Calculated properties

| formula | space group | system | theory | remark | work function [eV] | measured |
|---|---|---|---|---|---|---|
| orthorhombic ordered PdSi₀.₅Ge₀.₅(010) surface | No. 26 | 18.5 Å thick | r2SCAN | - | 4.3 | - |
| D024 HfPd3 | P63/mmc | (0001) surface, 7.0 Å film | PBE | - | 4.9 | - |
| trigonal CSi₃(112̄0) surface | No. 156 | 10.1 Å thick | LDA | - | 4.7 | - |
| monoclinic NiPtGeSi(010) surface | No. 11 | 5.3 Å thick | r2SCAN | doubtful: the cell's symmetry or starting geometry may have kept it from a lower structure | 4.8 | - |
| tetragonal Pt₄Ru(110) surface | No. 139 | 3.9 Å thick | PBE | - | 5.6 | - |
| white tin (tin) | - | (110) surface, 12.4 Å thick | RPBE | - | 4.2 | Sn (β, tetragonal, I41/amd): work function 4.38 eV (photoelectric) |
| WZrC₂ | - | (112̄0) slab, ~9 Å thick, indexed on the ordered crystal's axes | PBEsol | - | 3.9 | - |
| tetragonal Ga₂In₂K(100) surface | No. 139 | 11.5 Å thick | r2SCAN | - | 3.6 | - |
| NbTiO₄ | - | (100) slab, t_film ≈ 10 Å, surface ∥ parent {110}_tet | PBE | - | 4.7 | - |
| TaSeS | - | sheet | PBEsol | - | 5.7 | - |
| W | Im-3m | (111) surface, 3.6 Å film | PBEsol | - | 4.3 | work function 4.47 eV ((111) face) |
| orthorhombic PtCo(001) surface | No. 51 | 13.7 Å thick | AM05 | - | 5.3 | - |
| rhombohedral Nb₃ZrC₄(112̄0) surface | No. 166 | 6.4 Å thick | PBE | - | 3.8 | - |
| orthorhombic thorium digermanide(100) surface | No. 65 | 4.0 Å thick | r²SCAN+D3(BJ)-ATM | - | 4.9 | - |
| tetragonal lithium iron arsenide(100) surface | No. 129 | 5.7 Å thick | revPBE | doubtful | 3.6 | - |
| hexagonal Hg₃Li(0001) surface | No. 194 | 9.6 Å thick | PBEsol | - | 4.1 | - |
| tetragonal AlCo₂Ti(110) surface | No. 123 | 8.3 Å thick | PBEsol | - | 4.6 | - |
| cubic AlMoTi₂(110) surface | No. 225 | 4.4 Å thick | PBEsol | - | 4.3 | - |
| tetragonal Pt₄Ir(001) surface | No. 87 | 5.9 Å thick | PW91 | - | 5.7 | - |
| GeBiSbTe4 | R3m | sheet, 2 layers | rev-vdW-DF2 | doubtful | 5.4 | - |
| Zr2N | P42/mnm | (100) surface, 10.7 Å film | PBEsol | - | 3.4 | - |
| NiAl3 | R-3m | (11-20) surface, 7.2 Å film | PBE | - | 4.2 | - |
| rock-salt HfC | Fm-3m | (001) surface, 4.6 Å film | WC | - | 2.9 | HfC (Fm-3m): work function 3.4 eV |
| MoSeTe | P63mc | sheet, 4 layers | PBE+D3(BJ) | doubtful | 3.4 | - |
| monoclinic ordered Zr₀.₅Ti₀.₅Se₁.₅Te₀.₅ | No. 6 | two-dimensional structure, 3-layer-thick film | PBE+D3(BJ) | doubtful | 5.0 | - |
| tetragonal Ru₂SrAs₂(100) surface | No. 139 | 4.2 Å thick | PBE | - | 4.3 | - |
| MnP-type SnPd(100) surface | - | 12.3 Å thick | rev-vdW-DF2 | - | 4.4 | - |
| cubic FeCo(110) surface | No. 221 | 11.9 Å thick | PBEsol | - | 5.0 | - |
| rutile ruthenium dioxide(100) surface | - | 11.2 Å thick | LDA | - | 6.0 | RuO2 (P42/mnm): work function 5 eV |
| tetragonal tungsten disilicide(001) surface | - | 3.9 Å thick | r2SCAN | - | 4.6 | WSi2 (I4/mmm): work function 4.7 eV (approximate mid-value of reported values) |
| monoclinic Al₂CuNi(010) surface | No. 8 | 7.3 Å thick | PBE | - | 4.2 | - |
| rhombohedral nickel(II) sulfide(112̄0) surface | - | 18.8 Å thick | LDA | - | 5.2 | - |